When SnSSe [P6_3mc] (-1.5% (0001) biaxial strain) is calculated with PBE+D3, the calculated band gap is 0.58 eV. When SnSSe (alloy, P-3m1) is measured, the band gap is 1.59 eV (nanostructure, diffuse reflectance). We ran r²SCAN+rVV10 on In3GaN3Sb [Pm] and found that its calculated band gap is 0.00 eV. When ScCuOSe [Pmm2] (on the lattice of ScCuOTe) is calculated with optB88-vdW, the calculated band gap is 0.28 eV. When a two-dimensional structure of WSeTe (strained -1% along both in-plane axes) is calculated with PBE0@PBE, the calculated band gap is 2.59 eV. When zinc-blende ZnO (+0.8% uniaxial deformation along [111]) is calculated with PBE+D3(BJ), the calculated band gap is 0.63 eV. Experimentally, unstrained ZnO (zinc blende, F-43m) has a band gap of 3.27 eV. We ran DFT-PBE on Mg2Ni3Ga [R-3m] and found that its calculated band gap is 0.00 eV. When B2 cobalt aluminide [Pm-3m] (+1.5% uniaxial deformation along [001]) is calculated with DFT-PBEsol, the calculated band gap is 0.00 eV. Experimentally, unstrained CoAl (Pm-3m) has a band gap of 0 eV (metallic, no gap). When layered hexagonal AlN [P63/mmc] is calculated with PBEsol0, the calculated band gap is 5.59 eV. When AlN (P63mc) is measured, the band gap is 6.02 eV (298 K, direct). When KLuSn2O6 [P4/mmm] is calculated with HSE06@PBE, the calculated band gap is 3.10 eV. When CrB-type strontium monosilicide (+2.4% (100) biaxial strain) is calculated with LDA (VWN), the calculated band gap is 0.00 eV. When BeGeP2 [I-42d] (-3% uniaxial deformation along [001]) is calculated with HSE06@PBE, the calculated band gap is 1.31 eV. When wurtzite gallium arsenide [P6_3mc] is calculated with DFT-HSE06, the calculated band gap is 1.03 eV. Experiment gives GaAs (cubic, F-43m) a band gap of 1.42 eV (direct). We ran HSE06@PBE on LiAlTe2 [I-42d] (on the lattice of LiGaTe2) and found that its calculated band gap is 3.05 eV. When Cd5Se2Te3 [I-4m2] (at 4 GPa) is calculated with PW91, the calculated band gap is 0.60 eV. In the lab, CdSe0.4Te0.6 (alloy) at ambient pressure shows a band gap of 1.32 eV (minimum of gap versus composition). When Bi2Te3-type indium(III) telluride [R-3m] is calculated with optB88-vdW, the calculated band gap is 0.00 eV. Measurements on In2Te3 (sphalerite, F-43m) find a band gap of 1.04 eV. We ran DFT-HSE06 on Sc2TiN2O2 [P-6m2] and found that its calculated band gap is 1.32 eV. We ran DFT (LDA) on AgInAsCl [I2_12_12_1] (-1.5% (001) biaxial strain) and found that its calculated band gap is 0.00 eV. When PbLi2Sn [Fm-3m] is calculated with DFT-HSE06, the calculated band gap is 0.00 eV. When InGaO3 [R32] (+1.5% (10-10) biaxial strain) is calculated with HSE06@PBE, the calculated band gap is 3.04 eV. Experiment gives unstrained InGaO3 (β-Ga2O3 type, C2/m) a band gap of 3.3 eV (approximate). We ran DFT-r2SCAN on K2SrC2O6 [R-3m] and found that its calculated band gap is 4.49 eV. When PdCu5Sn6 [P-3m1] is calculated with AM05, the calculated band gap is 0.00 eV. When SrAl2TiO6 [P4/mmm] is calculated with DFT-PBE, the calculated band gap is 0.37 eV. When Sn3GeSi2N8 [Pm] (+2% equibiaxial strain in (100), other strain components zero) is calculated with HSE06@PBE, the calculated band gap is 2.04 eV. When RbLiTa2O6 [Pmm2] (+2% uniaxial deformation along [100]) is calculated with GW (G0W0@PBE), the calculated band gap is 3.35 eV.